Calculated properties

* BrN2O in R-3m, #166: rev-vdW-DF2 mass per unit volume 3.604 g/cm^3, nearest-neighbor distance averaged over all atoms 1.969 angstrom, lattice constant a 2.982 angstrom, unit-cell parameter c 44.49 angstrom, average distance from the Br site to its 6 nearest neighbors 2.982 angstrom
* Al5BN6 in P3m1, at 2.5 GPa: r2SCAN directionally averaged hole effective mass (harmonic mean) 0.826 m_0
* L12-ordered Fe3Pt: SevenNet-l3i5 (machine-learned potential) bulk modulus K 161 GPa
* Ge2TiZr in Amm2, #38, [100] axis strained uniaxially by -0.75%: AM05 mean density of states in a window of roughly ±0.2 eV centred on EF 0.462 states/eV per atom
* HfO6PbSc2 in P4/mmm, #123: PBE cell volume per atom 13 Å³/atom
* Ruddlesden–Popper Li2Nb2O7Sr in I4/mmm, #139, biaxially strained by -3% in the (001) plane: PBEsol (remark: doubtful: the differences between the cells may be largely numerical noise or rounding) electron effective mass 0.39 m_0
* F6FeMnNa2 in C2/m, #12: PBE (remark: not the ground state) bulk modulus K 54 GPa
* GePb in P6_3mc, #186: LDA (VWN) mean density of states in a window of roughly ±0.2 eV centred on EF 0.174 states/eV per atom, average vF 4.232 10⁵ m/s
* Cd2SeTe in P-4m2: PBEsol ΔEf -0.5 eV atom⁻¹
* HfNiRuSi2 in I-4m2, #119: PBEsol mean density of states in a window of roughly ±0.2 eV centred on EF 0.456 states/eV per atom, intraband plasma frequency ωp (isotropic average) 4.660 eV, intraband plasma energy for polarisation parallel to the basal plane 3.983 eV, c-axis Drude plasma frequency 5.781 eV, direction-averaged ρλ 12.41 10⁻¹⁶ Ω m², resistivity–mean free path product in the basal plane 15.86 10⁻¹⁶ Ω m²
* MgCoO2 in Pmn21: PBEsol longest O–neighbour distance in the first coordination sphere 1.974 angstrom
* rutile HfO2: LDA calculated band-gap energy 3.6 eV [experiment: HfO2 (monoclinic, P21/c): band gap = 5.7 eV]
* B1 AsGa: PBEsol+SOC mean density of states in a window of roughly ±0.2 eV centred on EF 0.537 states/eV per atom, average vF 9.317 10⁵ m/s
* β-quartz O2Si, [0001] axis strained uniaxially by +2%: Tersoff (force field) strain-induced change in total energy 1.317 meV/atom, stress along the uniaxial loading direction (positive for tension) 1.500 GPa
* HgTe4Zn3 in Amm2, #38, [010] axis strained uniaxially by -1%: PBEsol cell volume per atom 29 Å³/atom
* In2SSe in P-6m2, #187: PBE+D3(BJ) directionally averaged hole effective mass (harmonic mean) 0.157 m_0
* GePd2Si in P4/mmm, #123, under 8 GPa: SevenNet-l3i5 (machine-learned potential) (remark: doubtful: it relaxed to a cell whose proportions differ from the given one's by over 8%) cell volume per atom 15 Å³/atom
* Pb8C7Ge in P3m1, at 6 GPa: rev-vdW-DF2 cell volume per atom 19 Å³/atom
* Cd3Te4Zn in Cm, #8: LDA ΔEf -0.4 eV atom⁻¹
* V6FeAu in Pm-3: PBEsol cell volume per atom 13 Å³/atom
* Nb2TaTe6, ultrathin sheet: PBE nearest-neighbor distance averaged over all atoms 2.787 angstrom, thickness between the outermost atoms 3.940 angstrom, lattice constant a 3.633 angstrom, unit cell dimension b 19.14 angstrom, average distance from the Te site to its 3 nearest neighbors 2.815 angstrom
* ZrN in P63/mmc: PET-OMAD-S (machine-learned potential) elastic tensor component C44 88.30 GPa, isotropic Poisson ratio (VRH) 0.283, longitudinal sound speed in the polycrystalline material 7.252 km/s, transverse sound velocity vt of the polycrystalline aggregate 3.990 km/s, θD from elastic constants 574.3 K [experiment: ZrN (B1, Fm-3m): Debye temperature = 515 K (calorimetric, computed per mole of metal atoms, not per mole of all atoms, low-temperature specific heat); ZrN (Fm-3m): Poisson's ratio = 0.25]
* B8HfMoZr2 in Pmmm, #47: PBEsol calculated band-gap energy 0.0 eV
* CdSeSiTe2 in R3m, #160, biaxially strained by -2.4% in the (0001) plane: LDA strain-induced change in total energy 10.16 meV/atom, average in-plane stress (tensile positive) -2.877 GPa
* NaCl-type IK, under 3 GPa: r2SCAN+D3(BJ) cell volume per atom 37 Å³/atom [experiment: IK (Fm-3m) at ambient pressure: volume = 44.09 Å³/atom (diffraction)]
* SrMg2As2 in P-3m1: HSE06 calculated band-gap energy 2.0 eV
* Al2GaInO6 in R3, #146, [0001] axis strained uniaxially by -1.6%: HSE06@PBE calculated lowest direct bandgap 4.771 eV
* WReS4 in P-6m2: LDA mean density of states in a window of roughly ±0.2 eV centred on EF 0.622 states/eV per atom, max. atomic spin moment ms 0.000 Bohr magnetons
* rocksalt NTi, +3.6% biaxial strain parallel to (001), zero out-of-plane strain: PBE mean density of states in a window of roughly ±0.2 eV centred on EF 0.475 states/eV per atom, average vF 6.421 10⁵ m/s, strain-induced change in total energy 46.68 meV/atom, average in-plane stress (tensile positive) 19.78 GPa
* Rb2NiTe2 in Immm, +3% shear strain between [100] and [010]: LDA (remark: without LO-TO splitting) top zone-centre optical mode 257 cm-1
* Ga4SeS3 in P3m1, -1.6% biaxial strain in the (0001) plane: PBE+D3 electron effective mass 0.61 m_0
* AsGa3N2Sb2 in Cm, #8: MACE-MPA-0 (machine-learned potential) isotropic shear modulus μ (Hill approximation) 10.04 GPa, polycrystalline Young's modulus (Hill) 27.60 GPa, isotropic Poisson ratio (VRH) 0.375, longitudinal sound speed in the polycrystalline material 2.942 km/s, transverse sound velocity vt of the polycrystalline aggregate 1.316 km/s, θD from elastic constants 163.1 K